Computed values

Hf5CN4 in C2/m, (100) surface, 4.6 Å film / DFT-HSE06 / WF 4.36 eV
W₂ZrO₈ in C2/c, No. 15 / DFT-r2SCAN / volume 12.9 Å³/atom; vs lab value: W2ZrO8 (P213): volume = 17.44 Å³/atom (diffraction)
CdKSbCl₆ in P312, No. 149, neutral interstitial H atom, calculated in a cell of 27 atoms / SOGGA11 / calculated E_LUMO − E_HOMO 0.443 eV
LaAcRb₂S₄ in P2/m, No. 10 / DFT-HSE06 / calculated maximum bandgap in the neighbourhood of the Fermi energy 3.599 eV / calculated E_LUMO − E_HOMO 3.599 eV
CuSr(112̄0) surface in R3̄m, No. 166, 8.5 Å thick film / DFT (LDA) / WF 3.02 eV
CoFe₇Mn₂ in P1, No. 1 / DFT-PBEsol / E_f 0.04 eV/atom
Pt4ZnAl3 in I4/mmm, (100) surface, 10.0 Å film / sX-LDA (remark: doubtful: it includes the strain energy of another functional's geometry) / surface energy 1.44 J m⁻²
NaCs₂AsBr₆ in Fm3̄m, No. 225, neutral Na interstitial, 30-atom simulation cell, with respect to the elemental phases / DFT-HSE06 (remark: doubtful: it includes the strain energy of another functional's geometry) / formation energy E_f 0.15 eV
NbZr₂Se₆ in C2/m, No. 12, ultrathin sheet, 1 layer thick / HSE06+D3(BJ) / calculated band-gap energy 0.00 eV
Ca3Au2Zn9 in C2/m, neutral Zn vacancy (9-fold site), 28-atom cell, from the pure elements / DFT-r2SCAN / formation energy E_f 0.77 eV
1T-HfTe₂ in P3̄m1, No. 164, Ga replacing Hf, 1/9 substitution / r²SCAN+rVV10 / unit cell dimension a 3.974 Å / c lattice constant 6.723 Å / avg. dopant–NN distance (6 neighbors) 2.845 Å / ΔV/V (per-atom volumes) -0.561 %
LaBaSb in I4/mmm, No. 139, Sn replacing Sb, 1/10 substitution / SCAN+rVV10 / DOS within ~0.4 eV of EF 0.992 states/eV per atom
Al₈CuRh₂ in C2/m, No. 12, Si replacing Al (13-fold site), 1/24 substitution / OFR2 (remark: doubtful: it includes the strain energy of another functional's geometry) / substitutional energy 0.32 eV
BeGeSb₂ in I4̄2d, No. 122 / PET-OMat-S (machine-learned potential) / volume 26.1 Å³/atom
MgBeSe2 in P3m1, (11-20) surface, 7.8 Å film / DFT-r2SCAN / E_vac − E_VBM 6.25 eV
MoLi₂NaF₆ in R3̄, No. 148 / DFT-HSE06 / calculated maximum bandgap in the neighbourhood of the Fermi energy 4.541 eV / calculated E_LUMO − E_HOMO 4.541 eV / maximum atom-resolved spin moment 2.008 Bohr magnetons